Computed values

PW91 predicts that titanium monoarsenide in No. 194 (remark: doubtful: it includes the strain energy of another functional's geometry) has a heat of formation of -0.93 eV/atom.

r²SCAN predicts that LaTh3Zn2 in No. 42 has a heat of formation of -0.15 eV/atom.

rev-vdW-DF2 gives ordered MoS1.75Se0.25 in No. 8 (remark: doubtful: it includes the strain energy of another functional's geometry) a heat of formation of -1.04 eV/atom.

LDA predicts that Sn2CGe in R3m has a heat of formation of 0.72 eV/atom.

SevenNet-l3i5 (machine-learned potential) predicts that B4Li3NaO8 in No. 1 has a heat of formation of -2.34 eV/atom.

optB88-vdW gives Se4SnW in No. 74 a heat of formation of -0.28 eV/atom.

PET-OMat-S (machine-learned potential) gives As2BeSn in No. 160 a heat of formation of -0.10 eV/atom.

When AgTi (P4/nmm) is measured, the formation enthalpy is -3.199 kJ/mol, or -0.01658 eV/atom (powder, direct synthesis calorimetry). GGA-PBEsol predicts that B11 AgTi in No. 129 has a heat of formation of -0.08 eV/atom.